Calculated properties

Calculations on Cu2PbGeS4 (space group I-4, tetragonal) (under biaxial strain of +2.4% in the (001) plane, other dimensions fixed) with PBEsol yield a calculated direct band gap of 0.795 eV. As measured, unstrained Cu2PbGeS4 (P31) has a smallest direct gap of 1.78 eV (powder, diffuse reflectance).
With LDA, we obtain for disilicon dinitride oxide (Si2N2O) (space group Cmc2_1, orthorhombic) (under uniaxial strain of -1% in the [100] direction) a maximum distance from Si to its first-shell neighbors of 1.724 Å and a ⟨ε_⊥⟩ of 0.213 %.
With PET-OMAD-S+D3(BJ) (machine-learned potential), we obtain for GaAlInP3 (space group P1, triclinic) a ΔE_f of -0.33 eV per atom.
Calculations on titanium orthosilicate (TiSiO4) (space group F-43m, cubic) with PBE yield a mean atomic volume of 20.9 Å^3/atom.
With RPBE, we obtain for hcp zirconium a lowest optical phonon frequency at Γ (imaginary shown as negative) of 76.61 cm-1.
With r2SCAN, we obtain for CuPt-ordered InGaAs2 (space group R3m, rhombohedral) a transverse sound velocity v_t of the polycrystalline aggregate of 2.562 km/s and a Debye characteristic temperature from elastic data of 287.6 K.
Calculations on rock-salt HfC (space group Fm-3m) (+3% biaxial strain in the (110) plane, other dimensions held) with MACE-MPA-0 (machine-learned potential) (remark: without LO-TO splitting) yield a highest optical phonon frequency at Γ of 330 cm-1.
With MACE-MPA-0+D3(BJ) (machine-learned potential), we obtain for NaP2SbSe6 (space group C2, monoclinic) a G_H of 8.79 GPa, a modulus of elasticity (Hill average) of 23.56 GPa and a Hill-averaged Poisson ratio of 0.340.
Calculations on BST 50/50 (BaSrTi2O6) (space group R3m, rhombohedral) ((0001) biaxial strain, ε = -1%) with HSEsol yield a calculated direct band gap of 3.450 eV. Experiment gives BaSrTi2O6 (alloy, Pm-3m) a smallest direct gap of 3.96 eV (film, optical transmittance).
With r2SCAN, we obtain for KNa3MnO4 (space group P-1, triclinic) a maximum spin magnetic moment on a single atom of 2.820 μB.
Calculations on Al5PAs2Sb2 (space group Cm, monoclinic) with MACE-MPA-0 (machine-learned potential) (remark: without LO-TO splitting) yield a highest optical phonon frequency at Γ of 388 cm-1.
With PET-OMAD-S+D3(BJ) (machine-learned potential), we obtain for copper tantalum selenide (Cu3TaSe4) (space group P-43m, cubic) a mean atomic volume of 20.4 Å^3/atom.
Calculations on molybdenum (Mo) with r2SCAN yield a mean atomic volume of 15.7 Å^3/atom. Measurements on Mo (Im-3m) find a volume of 15.57 Å³/atom (diffraction).
With PBEsol, we obtain for In4Ga2P3As3 (space group Cm, monoclinic) ((001) biaxial strain, ε = -0.5%) a maximum distance from In to its first-shell neighbors of 2.614 Å and a (001) out-of-plane strain of 0.336 %.
With PET-OMat-S (machine-learned potential), we obtain for GeSi7 (space group Pm, monoclinic) (+1.5% [010]/[100] shear strain) (remark: without LO-TO splitting) a highest optical phonon frequency at Γ of 495 cm-1.
Calculations on cubic aluminum monophosphide (under uniaxial strain of +0.8% in the [110] direction) with r2SCAN yield an E_strain of 0.550 meV/atom and a uniaxial normal stress (compression negative) of 1.073 GPa.
Calculations on SnGeSe4 (space group P-3m1) with rev-vdW-DF2 yield a ΔE_f of -0.21 eV per atom.
Calculations on PbHgS2 (space group R3m, rhombohedral) with r2SCAN (remark: doubtful: it includes the strain energy of another functional's geometry) yield a ΔE_f of -0.31 eV per atom.
With r2SCAN+rVV10, we obtain for NiAs-type chromium monoantimonide (pressurized to 10 GPa) a DOS near E_F (about ±0.2 eV) of 0.435 states/eV per atom, an electron spin polarization in an energy window around E_F of 26.46 % and a maximum spin magnetic moment on a single atom of 2.870 μB. In the lab, CrSb (P63/mmc) at ambient pressure shows an ordered moment of 2.5 μB (for Cr, 5 K, neutron powder diffraction).
Calculations on Ag2PdSn (space group Pm, monoclinic) (under uniaxial strain of -2% in the [001] direction) with PBEsol yield a maximum distance from Sn to its first-shell neighbors of 3.136 Å and a ⟨ε_⊥⟩ of 0.744 %.
With SevenNet-l3i5 (machine-learned potential), we obtain for MgSnZn2O4 (space group P3m1, trigonal) a ΔE_f of -1.57 eV per atom.
With PBE, we obtain for TiTa2NbC4 (space group Cmmm) (+0.8% biaxial strain in the (001) plane) a calculated VBM–CBM gap of 0.00 eV.
With WC, we obtain for wurtzite InSb (space group P63mc) (+2.25% shear strain between [0001] and [11-20]) a calculated VBM–CBM gap of 0.00 eV. As measured, unstrained InSb (cubic, F-43m) has a band gap of 0.18 eV (300 K).
With PBE, we obtain for ScAlSi2O7 (space group C2) a min. Al–1NN distance of 1.918 Å and a maximum distance from Al to its first-shell neighbors of 2.003 Å.
Calculations on CsKY2Cd2N4 (space group I-42m, tetragonal) ((001) biaxial strain, ε = +1.6%) with PBEsol yield a cell parameter a of 5.992 Å, a lattice parameter c of 13.18 Å, a density of 4.425 g cm⁻³, an average nearest-neighbor distance ⟨d_NN⟩ of 2.455 Å, a min. K–1NN distance of 3.141 Å and a maximum distance from K to its first-shell neighbors of 3.210 Å.
With LDA, we obtain for RuFe3C4 (space group R3) (-2.25% biaxial strain in the (11-20) plane, other dimensions held) (remark: doubtful: the gap is so narrow that the bands may be inverted) an effective mass of electrons of 1.39 mₑ.
With PBEsol, we obtain for Sr2ZrRuO6 (space group Amm2, orthorhombic) (pressurized to 2 GPa) (remark: doubtful) a net magnetic moment μ of 0.08 Bohr magnetons per atom.
Calculations on InGa3O6 (space group Cm, monoclinic) ((010) biaxial strain, ε = +1.5%) with PBE yield a cell parameter a of 13.00 Å, a cell parameter along the b axis of 3.150 Å, a lattice parameter c of 6.100 Å, a density of 5.728 g cm⁻³, an average nearest-neighbor distance ⟨d_NN⟩ of 1.919 Å and a min. Ga–1NN distance of 1.855 Å.
With Stillinger-Weber (force field), we obtain for Hg4Zn4S7Se (space group P3m1, trigonal) (under uniaxial strain of -1.5% in the [0001] direction) an E_strain of 1.485 meV/atom and a uniaxial normal stress (compression negative) of -1.369 GPa.
Calculations on Ge5Si3 (space group P3m1, trigonal) with PET-OMat-S (machine-learned potential) yield a lowest optical phonon frequency at Γ (imaginary shown as negative) of 53.66 cm-1.
With MACE-MPA-0 (machine-learned potential), we obtain for CaZn3O4 (space group P3m1, trigonal) a B_0 of 106 GPa.
With r2SCAN, we obtain for Li4Mg2PbSn (space group R-3m) (-1.5% uniaxial strain along [0001]) a DOS near E_F (about ±0.2 eV) of 0.200 states/eV per atom, an E_strain of 1.454 meV/atom and a uniaxial normal stress (compression negative) of -1.602 GPa.